DFT results

| compound | symmetry | theory | volume [Å³/atom] | experiment |
|---|---|---|---|---|
| M'-yttrium tantalate | P2/c, #13 | GGA-PBEsol | 12 | volume 12.22 Å³/atom (diffraction) |
| AlGaZnO4 | R3m, #160 | MACE-MPA-0 (machine-learned potential) | 11 | - |
| SnGeSi10 | Cm, #8 | GFN1-xTB (tight binding) | 23 | - |
| Hf4AgZnAl4Ga2 | P-1, #2 | GGA-PBEsol | 17 | - |